{"formula": "CdTe", "sg": "Pnma, #62", "case": "(110)-oriented surface, 7.9 Å thick film", "xc": "GGA-PBEsol", "E_vac − E_VBM [eV]": 5.2, "experiment": "CdTe (F-43m): ionisation energy 5.78 eV ((110) face)"}
{"formula": "Pb₄SnS₃Se₂", "sg": "Cm, #8", "case": "(010)-oriented surface, 4.2 Å thick film", "xc": "HSE", "E_vac − E_VBM [eV]": 5.1}
{"formula": "HgZnSeTe", "sg": "Pmn21", "case": "(110) surface, 7.7 Å film", "xc": "r2SCAN+SOC", "E_vac − E_VBM [eV]": 5.6}
{"formula": "InGaS₂Se", "sg": "Cmc2₁, #36", "case": "two-dimensional crystal, N = 2 layers", "xc": "r2SCAN+D3(BJ)-ATM", "E_vac − E_VBM [eV]": 6.7}
{"formula": "NaLi₂LaP₂", "sg": "P3̄m1, #164", "case": "(112̄0)-oriented surface, 10.7 Å thick film", "xc": "HSE", "E_vac − E_VBM [eV]": 4.1}
{"formula": "Cu2SnBr6", "sg": "R-3", "case": "sheet, 3 layers", "xc": "HISS", "E_vac − E_VBM [eV]": 7.3}
{"formula": "ilmenite-type CaSnO₃", "case": "(101̄1)-oriented surface, 18.2 Å thick film", "xc": "TM", "E_vac − E_VBM [eV]": 5.0, "experiment": "CaSnO3 (Pnma): ionisation energy 8.305 eV (film, 12 nm, in situ UPS)"}
{"formula": "KPF₆", "sg": "R3̄, #148", "case": "(112̄0)-oriented surface, 3.7 Å thick film", "xc": "HSE12s", "E_vac − E_VBM [eV]": 11.3}